lutetium copper silicide (LuCuSi) [P6_3mc, #186], ε_biax = +1% in the (0001) plane / WC / volume 17 Å³ per atom; vs measured: unstrained LuCuSi (P63/mmc): volume 17.33 Å³/atom (diffraction)
iridium germanide (Ir3Ge) [I4/mcm, #140] / DFT-LDA / volume 14 Å³ per atom
Ba-Y compound BaY [P-6m2, #187] / GGA-PBEsol / volume 39 Å³ per atom
SrHe2TiF6 [Fm-3m] / SevenNet-l3i5 (machine-learned potential) / volume 16 Å³ per atom
strontium aluminum oxide (Sr3AlO) [Pm-3m, #221] / DFT-LDA / volume 26 Å³ per atom
GaAl2BP4 [Pmm2, #25] / r²SCAN / volume 18 Å³ per atom
WSSe [P-3m1, #164] / PET-OMat-S+D3(BJ) (machine-learned potential) / volume 19 Å³ per atom
cubic cadmium peroxide / HSE / volume 13 Å³ per atom
Pd-Au compound Pd4Au [Fmmm, #69] / EAM (force field) / volume 15 Å³ per atom
zinc carbide (Zn2C) [P6_3/mmc, #194] / r²SCAN (remark: doubtful) / volume 14 Å³ per atom
mercury zinc telluride (HgZn2Te3) [C2, #5] / r²SCAN / volume 28 Å³ per atom
Ti3Pt3Ge2Si [I-4m2, #119] / PET-OMAD-S (machine-learned potential) / volume 17 Å³ per atom
rocksalt lead selenide [Fm-3m, #225] / GGA-PBEsol / volume 28 Å³ per atom; vs measured: volume 28.67 Å³/atom (298 K, diffraction)
cadmium copper silicide (CdCuSi) [F-43m, #216] / GGA-PBEsol / volume 17 Å³ per atom
Hf-Ti-Nb-Sn compound HfTiNbSn [P4mm, #99] / r²SCAN / volume 20 Å³ per atom
magnesium titanium nitride (MgTiN2) [R-3m, #166], at a pressure of 1.5 GPa / HSE / volume 10 Å³ per atom
Cd3STeSe [Cm, #8] / GGA-PBEsol / volume 29 Å³ per atom
CsRbLi3Br5 [Cm] / GGA-PBEsol / volume 29 Å³ per atom
CaF2-type cobalt disilicide, ε_biax = +2% in the (111) plane / r2SCAN+rVV10 / volume 13 Å³ per atom; vs measured: unstrained CoSi2 (Fm-3m): volume 12.87 Å³/atom (diffraction)
ordered In0.5Ga0.5YN2 [R3m, #160], +3.6% uniaxial strain parallel to [11-20] / r²SCAN / volume 16 Å³ per atom
Ti2WC2 [Cm] / GGA-PBEsol / volume 11 Å³ per atom
Ti-Mo-Nb-Ru compound Ti2MoNbRu4 [P4/mmm, #123] / GGA-PBEsol / volume 15 Å³ per atom
scandium gallium nitride (ScGa5N6) [Cm, #8] / r²SCAN / volume 12 Å³ per atom
Ti-W-In compound Ti5WIn2 [I4/mmm, #139] / r²SCAN / volume 18 Å³ per atom
Ba2ZrTiO6 [Fm-3m], +0.75% uniaxial strain along [111] / rigid-ion Morse (force field) / volume 14 Å³ per atom
Hf-Pt-Al compound Hf6PtAl2 [P-62m, #189] / LAK / volume 21 Å³ per atom
ordered AlP0.75Sb0.25 [R3m, #160], -1.2% uniaxial strain parallel to [0001] / r²SCAN / volume 22 Å³ per atom
ordered Cd0.2Hg0.8Se0.4S0.2Te0.4 [Cm, #8] / HSE / volume 31 Å³ per atom
Mg-Ir-Mn-Cu compound Mg8Ir2MnCu [P422, #89] / SevenNet-0 (machine-learned potential) (remark: not the ground state) / volume 18 Å³ per atom
ordered In0.5Ga0.25Al0.25P [P3m1, #156] / BEEF-vdW / volume 24 Å³ per atom
GaAl6N4As3 [R3m] / GGA-PBEsol / volume 15 Å³ per atom
ordered Mg0.25Cd0.75S [P3m1, #156], +1.5% uniaxial strain parallel to [0001] / HSE / volume 25 Å³ per atom